Simulation summary

| crystal | space group | system | method | remark | result | lab value |
|---|---|---|---|---|---|---|
| YScGe2 | Amm2 | - | r²SCAN | - | magnetic moment 0.0 μB/atom | - |
| half-Heusler LiBeAs | - | - | r²SCAN | - | calculated density 3.51 g/cm3; energy above the convex hull of competing phases 66 meV per atom; cohesive energy (E_coh) 3.26 eV atom⁻¹ | LiBeAs (ZrSiS type, P4/nmm): density 3.41 g/cm³ (single crystal) |
| RbNaBi2O4 | C2 | - | r²SCAN | - | mean atomic volume 20 Å³/atom | - |
| Ni3Ga | Pm-3m | - | r2SCAN+rVV10 | - | mean atomic volume 11 Å³/atom | - |
| Ca5Fe3O12 | P1 | - | r²SCAN | - | mean atomic volume 11 Å³/atom | - |
| Ho6RuAu2 | P-62m | - | r²SCAN | - | formation energy per atom -0.6 eV atom⁻¹ | - |
| NiB2S2 | P-3m1 | - | GGA-PBE | - | calculated density 3.97 g/cm3; energy above the convex hull of competing phases 448 meV per atom; cohesive energy (E_coh) 4.61 eV atom⁻¹; DOS(E_F) 0.39 per eV per atom | - |
| ScNi2Be3 | P6/mmm | - | r²SCAN | - | shear modulus G 72 GPa; Young's modulus E 185 GPa | - |
| NaVF3 | Fdd2 | - | HSE | - | calculated E_g^dir 3.73 eV | - |
| PdPtBr4 | P2/c | - | HSE06+D3 | - | magnetic moment 0.0 μB/atom | - |
| CsCr2F6 | Imma | - | HSE | - | calculated E_gap 1.8 eV | - |
| Sr2MnReO6 | I4/mmm | - | r²SCAN | - | largest atom-resolved magnetic moment 3.16 μB; magnitude of the spin polarization at the Fermi level 76 %; ferromagnetic stabilization energy relative to the lowest competing magnetic order 50 meV per magnetic atom | - |
| potassium trisulfide (K2S3) | Cmc21 | - | HSE | - | calculated E_g^dir 2.42 eV | - |
| K3NbSe4 | I-43m | - | HSE | - | calculated E_gap 2.5 eV | - |
| ZrFe4Si2 | Cmmm | - | r²SCAN | - | largest atom-resolved magnetic moment 2.79 μB; saturation magnetization 1.26 T; magnitude of the spin polarization at the Fermi level 17 %; ferromagnetic stabilization energy relative to the lowest competing magnetic order 7 meV per magnetic atom | - |
| sodium nickel oxide (NaNiO2) | Cmcm | - | r2SCAN+U | - | mean atomic volume 10 Å³/atom | NaNiO2 (C2/m): volume 9.98 Å³/atom (diffraction) |
| BaLaMnO4 | I4mm | - | r²SCAN | - | formation energy per atom -3.0 eV atom⁻¹ | - |
| BaIr2GeSi | P4/nmm | - | r²SCAN | - | calculated E_gap 0.0 eV | - |
| kagome metal potassium vanadium antimonide | - | spin-restricted | r²SCAN | - | calculated density 5.59 g/cm3; cohesive energy (E_coh) 3.36 eV atom⁻¹; DOS(E_F) 0.702 per eV per atom | - |
| Cs2CrO3 | C2/c | - | a learned potential, harmonic, on a structure that the potential relaxed and DFT didn't | - | lowest Γ-point optical phonon frequency from a machine-learned potential (negative if imaginary) 49 cm-1; MLIP highest zone-center phonon frequency without the non-analytical correction 749 cm-1; lowest vibrational wavenumber among modes that double the unit cell (machine-learned force field, negative when imaginary) 21 cm-1; wavenumber of the largest imaginary mode from a machine-learned force field (written as negative, 0 if absent) 0 cm-1; maximum phonon frequency (machine-learning potential) 768 cm-1; average phonon frequency from a machine-learning interatomic potential 275 cm-1 | - |
| YMn3FeB | P6/mmm | - | r²SCAN | - | formation energy per atom -0.1 eV atom⁻¹ | - |
| Cs3Er2Sb3 | Cmcm | - | HSE | 4f levels left out | calculated E_g^dir 1.23 eV | - |
| Rb2Ag4S3 | C2/m | - | r²SCAN | - | calculated density 5.30 g/cm3; energy above the convex hull of competing phases -4 meV per atom; cohesive energy (E_coh) 3.03 eV atom⁻¹ | - |
| ZrTaN2 | P63/mmc | - | r²SCAN | - | calculated density 11.09 g/cm3; DOS(E_F) 0.446 per eV per atom | - |
| KF·2H2O | P4mm | - | r2SCAN+rVV10 | - | calculated density 2.01 g/cm3; cohesive energy (E_coh) 3.63 eV atom⁻¹ | KF(H2O)2 (orthorhombic, Pmc21): density 1.671 g/cm³ |
| Sr2ZnAs2 | Cmc21 | - | HSE | - | calculated E_g^dir 1.13 eV; calculated density 4.74 g/cm3; energy above the convex hull of competing phases -65 meV per atom | - |
| SrCoScO5 | C2/c | - | r2SCAN+U | - | largest atom-resolved magnetic moment 2.95 μB; saturation magnetization 0.41 T; ferromagnetic stabilization energy relative to the lowest competing magnetic order 8 meV per magnetic atom | - |
| sodium stannate trihydrate (Na2Sn(OH)6) | R-3 | - | r2SCAN+rVV10 | - | calculated E_gap 4.2 eV | - |
| zirconium monoarsenide (ZrAs) | Pnma | - | GGA-PBE | - | calculated density 7.12 g/cm3; energy above the convex hull of competing phases 232 meV per atom; cohesive energy (E_coh) 5.52 eV atom⁻¹; DOS(E_F) 0.60 per eV per atom | - |
| CuV3O7 | C2 | - | GGA-PBE | - | magnetic moment 0.2 μB/atom | - |
| Rb2PdCr9S16 | P1 | - | r²SCAN | - | calculated density 3.91 g/cm3; energy above the convex hull of competing phases 23 meV per atom; cohesive energy (E_coh) 4.08 eV atom⁻¹ | - |
| CsLiSc2S4 | R-3m | - | r2SCAN+rVV10 | - | calculated density 3.46 g/cm3; energy above the convex hull of competing phases 11 meV per atom; cohesive energy (E_coh) 4.91 eV atom⁻¹ | - |